Computed values

CdNa$_2$S$_2$ [P2$_1$/c] was studied in r2SCAN meta-GGA, where its ρ$_{calc}$ equals 3.16 g/cm3, its decomposition energy (negative if stable) equals 22 meV atom⁻¹ and its energy of cohesion equals 2.92 eV/atom.

Within r2SCAN meta-GGA, Lu4P2S3 [Cm] is found to have a formation energy per atom of -2.06 eV/atom.

SnSrBaO$_4$ [P4/nmm] was studied in AFQMC on the volume (against r2SCAN), where its relative AFQMC correction to the equilibrium volume equals -1.0 %.

Within GGA-PBE, tetragonal lanthanum oxide fluoride [P4/nmm] is found to have a formation energy per atom of -3.76 eV/atom. Measurements on LaOF (R-3m) find a formation enthalpy of -1211 kJ/mol, or -4.184 eV/atom (powder, 298 K, oxide melt drop solution calorimetry).

PdSiBr$_7$ [P$\bar{1}$] was studied in HSE06 hybrid DFT, where its calculated band-gap energy equals 1.39 eV.

SrCdHf₂O₆ [Pmn2₁] was studied in r2SCAN meta-GGA, where its formation energy per atom equals -3.19 eV/atom.

BiCuCa [P6$_3$/mmc] (spin polarization neglected) was studied in r2SCAN+rVV10, where its modulus of rigidity (G) equals 34.1 GPa and its Young's modulus of elasticity equals 84.2 GPa.

Bi2Te3-type diindium tritelluride was studied in r2SCAN+rVV10, where its layer exfoliation energy equals 21.1 meV/Å², its monolayer ionization potential equals 5.63 eV, its net sheet magnetisation of a free-standing layer equals 0 μB per nm², its calculated ΔE$_g$ (free-standing 1L − bulk) equals 0.00 eV and its vacuum level offset ΔE$_{vac}$ between the two sides of an isolated layer equals 0.00 eV.

Within r2SCAN+rVV10, TlNO$_2$ (thallium(I) nitrite) [P3$_1$21] is found to have a calculated band-gap energy of 1.69 eV.

Within r2SCAN+rVV10, K3Cu3Sb2 [R-3m] is found to have a ρ$_{calc}$ of 4.19 g/cm3, a decomposition energy (negative if stable) of 84 meV atom⁻¹ and an energy of cohesion of 2.86 eV/atom.

Mn2GeO4 [Pbam] was studied in r2SCAN+U+rVV10, where its mean atomic volume equals 10.2 A^3/atom.

Within r2SCAN meta-GGA, Pt$_2$La [I4$_1$/amd] is found to have a magnetic moment per atom of 0.00 Bohr magnetons per atom.